| crystal | space group | system | functional | remark | result | observed |
|---|---|---|---|---|---|---|
| P1 Pd4 | I4_1/a | (001) surface, t_film = 11.1 Å | r2SCAN+SOC | - | E_vac − EF 4.45 eV | - |
| Ce2 In1 | P6_3/mmc | (11-20) surface, t_film = 5.4 Å | DFT (PBEsol) | - | largest single-site spin moment (m_max) 0.200 μ_B | - |
| B2 F2 O3 Sn1 | Cm | - | rev-vdW-DF2 | - | V/N 10.4 Å³ per atom | - |
| As1 S2 Sb2 | C2/m | - | r2SCAN+D3(BJ) | - | V/N 24.4 Å³ per atom | volume 24.04 Å³/atom (diffraction) |
| C2 Ca1 F6 O6 S2 | R-3 | - | DFT-LDA | doubtful: it relaxed to a cell whose proportions differ from the given one's by over 8% | directional harmonic mean hole mass ⟨1/mh*⟩⁻¹ 3.617 m_e | - |
| Br4 Na2 Sn1 | Cmmm | neutral Br vacancy (4-fold site), supercell size: 28 atoms | DFT (r2SCAN) | - | net magnetic moment of the simulation cell (spin only) 1 μ_B; largest single-site spin moment (m_max) 0.188 μ_B | - |
| MnAl2Ge | Cmcm | (001) surface, 7.9 Å film | hybrid DFT (HSE06) | - | DOS near EF (about ±0.2 eV) 0.359 states/eV per atom; spin polarization near EF 13.62 %; largest single-site spin moment (m_max) 3.042 μ_B | - |
| Ca4Sb2S | I-42d | - | DFT-LDA | - | theoretical widest band gap in the vicinity of the Fermi level 1.001 eV; theoretical energy separation between the highest filled and lowest empty states 1.001 eV | - |
| BaMn2PAs | I4mm | - | PBEsol+DMFT | - | largest persistent d-electron local moment in the paramagnet 2.461 μ_B; maximum instantaneous local moment of a d shell 2.954 μ_B | - |
| Y4AlS3 | Cmmm | neutral Y vacancy (next to 2 Al and 4 S), 32-atom cell, from the pure elements | DFT (PBEsol) | - | formation energy E_f 2.41 eV | - |
| Ga2 Rb2 S1 Se3 | P1 | - | hybrid DFT (HSE06) | - | theoretical electronic band gap 3.51 eV | - |
| pyrite-type PdN2 | Pa-3 | neutral Pd vacancy, 48-atom cell | r2SCAN+D3(BJ)-ATM | - | theoretical energy separation between the highest filled and lowest empty states 0.170 eV | - |
| F6 Na2 Th1 | P-31m | (11-20) surface, t_film = 8.4 Å | DFT (PBEsol) | - | surface energy γ 0.53 J/m2 | - |
| Cd3 S3 Se1 Zn1 | Amm2 | substitutional Hg impurity at the Cd site (next to 2 S and 2 Se), 1 out of 12 | hybrid DFT (HSE06) | - | theoretical widest band gap in the vicinity of the Fermi level 1.680 eV; theoretical energy separation between the highest filled and lowest empty states 1.680 eV | - |
| As2 Ba1 Ir1 | Cmcm | (001) surface, t_film = 4.5 Å | DFT (r2SCAN) | - | theoretical electronic band gap 0.00 eV | - |
| Cd5Zn3S7Se | P3m1 | neutral Cd vacancy (site 3 of 5), 48-atom cell | DFT-LDA | doubtful | net magnetic moment of the simulation cell (spin only) 0.348 μ_B; largest single-site spin moment (m_max) 0.083 μ_B | - |
| C3 Cr2 Nb1 W1 | Cm | - | DFT (PBEsol) | - | net spin moment 0.11 Bohr magnetons per atom | - |
| Mo1 O8 Ti1 V2 | Cmm2 | - | DFT (r2SCAN) | - | DOS near EF (about ±0.4 eV) 0.335 states/eV per atom; spin polarization near EF 94.41 %; largest single-site spin moment (m_max) 1.318 μ_B | - |
| Nb1 Ru1 Ta1 | Fmm2 | - | hybrid DFT (HSE06) | - | bulk modulus B0 249 GPa | - |
| Ag1 Ir2 Zn9 | P4/mmm | substitutional Cd impurity at the Zn site (site 1 of 4), 1 out of 36 | DFT (r2SCAN) | - | a-axis length 3.841 Å; lattice constant c 11.49 Å; average bond length at the dopant site (12 nearest neighbors) 2.825 Å; volume change per atom 1.041 % | - |
| Ag1 Au6 Sr2 Zn1 | C2/m | neutral Sr vacancy, supercell size: 30 atoms | HISS | - | DOS near EF (about ±0.4 eV) 0.288 states/eV per atom | - |
| C5 O3 Ti8 | R-3m | neutral O vacancy, supercell size: 32 atoms | DFT (r2SCAN) | - | DOS near EF (about ±0.4 eV) 0.337 states/eV per atom | - |
| As1 Ir1 Zr1 | Imm2 | - | OFR2 | - | DOS near EF (about ±0.2 eV) 0.375 states/eV per atom | - |
| Sr2Ti3O8 | C2/m | Ta substituting for Ti (site 2 of 2), 1 in 6 | DFT (PBEsol) | - | energy of substitution 1.09 eV | - |
| Au4 Ga3 Sn3 | P3m1 | neutral antisite Ga on the Au sublattice (site 2 of 4), supercell size: 40 atoms | DFT (r2SCAN) | - | DOS near EF (about ±0.4 eV) 0.323 states/eV per atom | - |
| Al4 As8 Ga3 In1 | Pm | neutral In vacancy, 64-atom supercell, referenced to the pure elements | DFT-LDA | doubtful: it includes the strain energy of another functional's geometry | formation energy E_f 3.21 eV | - |
| Mo1 O4 W1 | C2/m | substitutional Sb impurity at the Mo site, 1 out of 6 | r2SCAN+SOC | - | DOS near EF (about ±0.4 eV) 0.297 states/eV per atom | - |
| LaPo (lanthanum polonide) | Fm-3m | - | hybrid DFT (HSE06) | - | V/N 36.1 Å³ per atom | - |
| PbCdOCl2 | P21/c | - | BEEF-vdW | doubtful: it includes the strain energy of another functional's geometry | formation energy per atom -1.27 eV per atom | - |
| Ge5 La8 Si1 | I-4 | neutral H interstitial, 28-atom supercell, referenced to the pure elements | DFT (r2SCAN) | - | formation energy E_f -0.12 eV | - |
| Sb1 Sc5 Sn2 | I4/mcm | neutral Sc vacancy (14-fold site), supercell size: 32 atoms | DFT (PBEsol) | doubtful: the average over energy may be far from the value at the Fermi level itself, and can even change the other way | DOS near EF (about ±0.4 eV) 1.050 states/eV per atom | - |
| Ga2 Pt9 Ta1 | P4/mmm | neutral N interstitial, 24-atom supercell, referenced to the pure elements | PET-MAD-S 1.6 (machine-learned potential) | - | formation energy E_f 2.98 eV | - |